compound, symmetry, functional, remark, bulk modulus K [GPa], lab value
B2 NiAl, Pm-3m, optB86b-vdW, -, 167, bulk modulus = 158 GPa
β-dimolybdenum nitride, -, vdW-DF-cx, -, 320, Mo2N (phase not stated): bulk modulus = 301 GPa
CsCl-type AgLa, -, vdW-DF3-opt2, -, 57, "bulk modulus = 48.9 GPa (270 K, from measured elastic constants)"
L12 scandium trialuminide, -, MS2, -, 92, "bulk modulus = 99 GPa (L1_2, 298 K)"
rock-salt yttrium monoantimonide, -, rVV10, -, 60, bulk modulus = 66 GPa (NaCl type)
α-beryllium monoxide, -, "PET-OMat, Reuss's bound at 300 K, on a structure that the potential relaxed and DFT didn't", -, 195, bulk modulus = 220.1 GPa (wurtzite)
zircon terbium orthovanadate, -, revPBE, -, 117, "bulk modulus = 122 GPa (zircon, powder, 300 K, high-pressure synchrotron XRD)"
rhodochrosite (manganous carbonate), -, "r2SCAN+D3, Reuss's bound, as under hydrostatic pressure", D3 may have made this false, 109, bulk modulus = 107 GPa
inverse spinel magnesium ferrite, "Imma, No. 74", B3LYP, -, 176, "MgFe2O4 (inverse spinel, Fd-3m): bulk modulus = 182 GPa (powder)"
Re₂P, "Pnma, No. 62", DFT-LDA, -, 335, bulk modulus = 304 GPa (powder)
rock-salt rubidium fluoride, -, AM05, -, 24, "bulk modulus = 27.72 GPa (NaCl structure, 298 K, from single-crystal elastic constants)"
chalcopyrite cadmium germanium diarsenide, -, B3LYP, -, 52, bulk modulus = 70 GPa
B2 CoAl, Pm-3m, r2SCAN+D4, -, 183, bulk modulus = 162 GPa
rock-salt ytterbium(II) sulfide, -, BEEF-vdW, -, 53, bulk modulus = 72 GPa
C15 ZrFe2, Fd-3m, HSE06 hybrid DFT, -, 123, bulk modulus = 148.2 GPa
rock-salt sodium bromide, "Fm3̄m, No. 225", r2SCAN+D3, -, 24, "bulk modulus = 19.4 GPa (single crystal, 298 K, from single-crystal elastic constants)"